Computed values

NbBiSr2O6 (space group P4/mmm); SevenNet-0 (machine-learned potential) (remark: without LO-TO splitting); highest zone-center phonon: 699 cm⁻¹
BiSrBaCl (space group P4/mmm); DFT (PBEsol) (remark: without LO-TO splitting); highest zone-center phonon: 126 cm⁻¹
BiInIr (space group F-43m); PET-MAD-S 1.6 (machine-learned potential) (remark: without LO-TO splitting); highest zone-center phonon: 130 cm⁻¹
Ge3Si (space group P-6m2); PET-OMat-S (machine-learned potential) (remark: without LO-TO splitting); highest zone-center phonon: 439 cm⁻¹
InAgO2 (space group P3m1); MACE-MPA-0 (machine-learned potential) (remark: without LO-TO splitting); highest zone-center phonon: 516 cm⁻¹; vs experiment: InAgO2 (3-layer polytype, R-3m): highest zone-centre phonon 614 cm⁻¹ (powder, Raman)
Mg2AsBr (space group R3m); PET-OMat-S (machine-learned potential) (remark: without LO-TO splitting); highest zone-center phonon: 332 cm⁻¹
Ga8Se5S3 (space group P3m1); PBE+D3(BJ) (remark: without LO-TO splitting); highest zone-center phonon: 335 cm⁻¹
ZnRe2 (space group I4/mmm), using the Re2Al cell parameters; PET-OMAD-S (machine-learned potential) (remark: without LO-TO splitting); highest zone-center phonon: 226 cm⁻¹
Ga2Fe4NbTa (space group R-3m); MACE-MPA-0 (machine-learned potential) (remark: without LO-TO splitting); highest zone-center phonon: 249 cm⁻¹
orthorhombic SiSe2; PET-OMat-S+D3(BJ) (machine-learned potential) (remark: without LO-TO splitting); highest zone-center phonon: 489 cm⁻¹; vs experiment: highest zone-centre phonon 515 cm⁻¹ (bulk chain structure of edge-sharing tetrahedra, Raman)
Ga3InSb4 (space group P-4m2); DFT (PBEsol) (remark: without LO-TO splitting); highest zone-center phonon: 215 cm⁻¹
NbKSe3 (space group R3m); DFT-LDA (remark: without LO-TO splitting); highest zone-center phonon: 253 cm⁻¹